Simulation summary

Within phonons alone in r2SCAN, at 300 K, monoclinic Sc5Se5S2 in C2/m is found to have an electronic mean free path ℓ at T = 300 K from r²SCAN, with any spin–orbit coupling correction included of 6.1 nm and an electron-phonon resistivity ρ_e-ph at T = 300 K of 98.22 μΩ-cm. In the lab, TlI (Pm-3m) shows a volume of 36.99 Å³/atom (diffraction). TlI in Fm-3m was studied in r2SCAN+rVV10, where its atomic volume equals 42.0 Å³ per atom. the (1 0 2) tetragonal MgGa2SiN4 surface in I-42m was studied in r2SCAN, where its surface energy σ equals 2.19 J m-2. Within strained cells' stresses (r2SCAN), alpha-aluminium oxide is found to have a longitudinal modulus used as AMSET input of 476 GPa.